1. tetragonal lanthanum zinc oxide (La2ZnO4) (I4/mmm, no. 139): HSE cell volume per atom 13.8 A^3/atom
2. trigonal MgPd2Sn2 intermetallic (P-3m1, no. 164): r²SCAN room-temperature resistivity 10.1 μΩ cm
3. monoclinic ordered Zr2.5Ti0.5Te (C2, no. 5): r²SCAN net transport spin polarization along the majority-spin direction 0.0 %, minimum directional plasma frequency 1.15 eV, highest Drude plasma frequency along any direction 1.62 eV, resistivity × mean free path (ρλ) 40.8 10⁻¹⁶ Ω m², ρ × λ (best axis) 32.1 10⁻¹⁶ Ω m², resistivity times electron mean free path along the axis where the product is largest 54.6 10⁻¹⁶ Ω m²
4. trigonal GeBr2 (germanium dibromide) (P-3m1, no. 164): r2SCAN, of the electrons alone, at long wavelengths refractive index n 2.285, birefringence 0.527
5. monoclinic Ba2Sb2HCl (Pm, no. 6): r2SCAN+rVV10 net magnetic moment μ 0.00 μB per atom
6. hexagonal YZn5 intermetallic (P6/mmm, no. 191): r2SCAN+rVV10, from the Fermi surface average plasma frequency 5.26 eV
7. orthorhombic In3AsS3 (Amm2, no. 38): r²SCAN cell volume per atom 28.2 A^3/atom
8. monoclinic KCuCO3 (P2_1/m, no. 11): r2SCAN+rVV10 with independent particles and HSE06's gap, at 589 nm birefringence Δn at 589 nm for a photon energy below the direct gap 0.297, index of refraction at λ = 589 nm (if hν is below the direct bandgap) 1.84
9. Na3CuSn2S6 (P63): r²SCAN optical dielectric constant 6.47, minimum optical vibrational frequency 36 cm⁻¹, wavenumber of the highest vibrational mode at the Brillouin zone center with TO–LO splitting 332 cm⁻¹, maximum refractive index n over all polarization directions 2.72, ⟨Z*⟩(Sn) 3.84 e
10. hexagonal lutetium aluminum boride (LuAl2B6) (P6/mmm, no. 191), wavelength: 633, thickness: 10: GGA-PBEsol CIELAB chroma 13, solar absorptance αs (flat surface) 47 %, visible light transmission (VLT) at 10 nm film thickness 45 %, hyperbolic bandwidth 0.00 eV, polarization contrast in reflectance at 633 nm 5 points
11. tetragonal BaZn2Sn2 intermetallic (P4/nmm, no. 129): r²SCAN hyperbolic bandwidth 0.32 eV, CIELAB chroma 3, lightness L* 79, a* (CIE 1976 L*a*b*) -2, CIELAB b* -3, smallest principal plasma frequency ħω_p 1.88 eV
12. hexagonal germanium selenide: rev-vdW-DF2 cell volume per atom 23.9 A^3/atom; vs expt.: GeSe (Pnma): volume = 22.57 Å³/atom (diffraction)
13. rhombohedral copper tantalum chloride (CuTaCl6) (R-3, no. 148): r²SCAN calculated band gap 1.18 eV
14. cubic Ni2MnIn intermetallic (Fm-3m, no. 225): r²SCAN cell volume per atom 13.7 A^3/atom; vs expt.: volume = 14.01 Å³/atom (diffraction)
15. CaY4Ge3 (P-31m): r²SCAN net transport spin polarization along the majority-spin direction 0.0 %, minimum directional plasma frequency 0.57 eV, highest Drude plasma frequency along any direction 0.61 eV, resistivity × mean free path (ρλ) 253.4 10⁻¹⁶ Ω m², ρ × λ (best axis) 243.2 10⁻¹⁶ Ω m², resistivity times electron mean free path along the axis where the product is largest 276.6 10⁻¹⁶ Ω m²
16. tetragonal lutetium ruthenium silicide (LuRu2Si2) (I4/mmm, no. 139): r2SCAN, from the optical spectrum free-carrier plasma frequency ωp 4.67 eV